r2SCAN+rVV10 run on Mg2Zn3SSe4 (R3m), Bi substituting for Mg (site 2 of 2), 1 in 8 finished: net spin magnetic moment per cell = 1 μ_B, largest atomic spin magnetic moment = 0.313 μ_B
HISS run on CuSbS (Pnma), (010) slab, 5.9 Å thin film finished: calculated minimum direct energy gap = 1.580 eV
r2SCAN meta-GGA run on InBiO2 (P63/mmc), (10-10) surface, 14.5 Å film finished: E_surf = 0.7 J/m^2
r2SCAN meta-GGA run on Ca2InBi5 (I4/mmm), point defect In_Bi (q = 0) (next to 8 Bi and 4 Ca), 32-atom supercell, referenced to the pure elements (remark: doubtful) finished: energy of formation = -0.2 eV
r2SCAN meta-GGA run on Sn2GeSi (I2_12_12_1), point defect Bi_Sn (next to 2 Ge and 2 Sn), 1 in every 16 substituted finished: calculated E_gap (HOMO-LUMO) = 0.000 eV
HSE06 hybrid DFT run on wolframite-type GaTaO4 (P2/c) finished: calculated largest energy gap near the Fermi level = 5.169 eV, calculated E_gap (HOMO-LUMO) = 5.169 eV [experimental value: band gap = 4.61 eV (powder, diffuse reflectance)]
HSE06 hybrid DFT run on Zn6Te5S (P31m) finished: formation energy per atom = -0.6 eV/atom
DFT (PBEsol) run on Cd2SnGeAs4 (I-42m), neutral Cu interstitial, 32-atom cell finished: near-Fermi-level density of states (DOS, window half-width ≈ 0.4 eV) = 0.155 states/eV per atom